Simulation summary

crystal; space group; case; theory; long-wavelength refractive index from DMFT; experimental value
LiNiPO4; Cmcm; -; r²SCAN+DMFT at 600 K with no U on the anions, paramagnetic, at long wavelengths; 1.72; LiNiPO4 (Pnma): refractive index = 1.709 (single crystal, at 632.8 nm, middle principal value, Brewster angle)
MnFeO3; Ibca, #73; u: 6.0, double counting: following, bands: pbesol, kelvin: 600, wavelength: 633; PBEsol+DMFT at 600 K with U = 6 eV and no U on the anions, paramagnetic, at long wavelengths; 2.51; -
Fe2(SO4)3; R-3; -; PBEsol+DMFT at 600 K with no U on the anions, paramagnetic, at long wavelengths; 1.66; refractive index = 1.775 (powder, at 589 nm)
NiV2O4(SeO3)2; P-1, #2; -; r²SCAN+DMFT at 600 K with no U on the anions, paramagnetic, at long wavelengths; 2.36; -
BiMg2FeO6; R3, #146; -; PBEsol+DMFT at 600 K with no U on the anions, paramagnetic, at long wavelengths; 2.476; -
CaCoSi2O6; C2/c, #15; -; PBEsol+DMFT at 600 K with no U on the anions, paramagnetic, at long wavelengths; 1.799; -
Mg3FeO4; C2/m, #12; -; PBEsol+DMFT at 600 K with no U on the anions, paramagnetic, at long wavelengths; 1.859; -
spinel CdFe2O4; Fd-3m; -; PBEsol+DMFT at 600 K with no U on the anions, paramagnetic, at long wavelengths; 2.05; refractive index = 2.39 (at 589 nm)
ZnCoTe3O8; C2, #5; -; PBEsol+DMFT at 600 K with no U on the anions, paramagnetic, at long wavelengths; 2.204; -
spinel nickel germanate; -; -; r²SCAN+DMFT at 600 K with no U on the anions, paramagnetic, at long wavelengths; 1.999; -